rock-salt stannous selenide (001) surface, t_film = 9.0 Å by BLYP → electron affinity χ 3.54 eV [expt.: SnSe (orthorhombic (GeS-type, Pnma)): electron affinity 4.03 eV ((100) face, photoemission plus optical absorption)]
WTiO4 (tungsten titanium oxide) in P21/c by PET-OMat-S (machine-learned potential) → bulk modulus 207 GPa
CaBe2Ge2 (calcium beryllium germanide) in P4/nmm, Zr_Ca, 1 out of 8 by DFT (PBE) → N(E) within ~0.4 eV of EF 0.197 states/eV per atom
In4TeSeS2 in Cm, sheet, 1 layer by r2SCAN+D4 (remark: doubtful) → VBM depth below vacuum 5.87 eV
ordered GaTe0.5Se0.5 in P63mc, two-dimensional crystal, 1L by SCAN → effective mass of electrons 0.17 m_0
CrZn3As2Cl2 in Cmm2, V_As^{0}, 32-atom host supercell, chemical potentials taken from the elemental phases by DFT (LDA) (remark: doubtful: it includes the strain energy of another functional's geometry) → E_form 1.77 eV
FePd in R-3m, (11-20) surface, 4.0 Å film by DFT (PBE) → work function Φ 4.49 eV
GaAl2Sb3, (11-20) film, about 9 Å thick ({110} on the underlying cubic axes) by PBE+D3(BJ) → VBM depth below vacuum 4.60 eV
ordered In0.5Ga0.5Se in Cm, two-dimensional crystal, 4 layers thick by r2SCAN+rVV10 (remark: doubtful) → VBM depth below vacuum 5.34 eV
Ge2NBr in Pmn21, two-dimensional crystal, 1L by optB88-vdW → VBM depth below vacuum 5.60 eV
ordered Hg0.5Zn0.5S0.5Se0.5 (11-20) surface in R3m, t_film = 12.2 Å by DFT (r2SCAN) → electron affinity χ 4.58 eV
MgZnSe2 in R-3m, neutral Mg-on-Zn antisite, 28-atom cell by mBJ → computed largest gap near EF 1.659 eV, computed E_gap (HOMO-LUMO) 1.659 eV
InAl5N6 (indium aluminum nitride) in P3m1 by DFT (r2SCAN) → cell parameter a 3.169 Å, cell length c 15.45 Å
LiBiO3 in R-3c by HSE06@PBE → computed E_gap 1.69 eV [expt.: LiBiO3 (Pccn): optical gap 1.8 eV (diffuse reflectance)]
ZrTa4C5 (zirconium tantalum carbide) in Immm by MACE-MPA-0 (machine-learned potential) → formation energy from the elements -0.71 eV atom⁻¹
BaZrGe2 (barium zirconium germanide) in Pmn21, (100) surface plane, t_film = 5.8 Å by DFT (PBEsol) → N(E) within ~0.2 eV of EF 0.484 states/eV per atom